Calculations on Al3Pt4MgCa2 [P-4m2, #115] with MACE-MPA-0 (machine-learned potential) yield a volume of 19.5 Å3/atom.

With HSE, we obtain for ZnSrO2 [R-3m, #166] a volume of 19.0 Å3/atom. Measurements on ZnSrO2 (Pnma) find a volume of 13.90 Å³/atom (diffraction).

Calculations on Cu2GeTe3 [Imm2, #44] with GGA-PBEsol yield a volume of 26.2 Å3/atom.

Calculations on ZrPdF6 [R-3, #148] with r²SCAN yield a volume of 15.0 Å3/atom.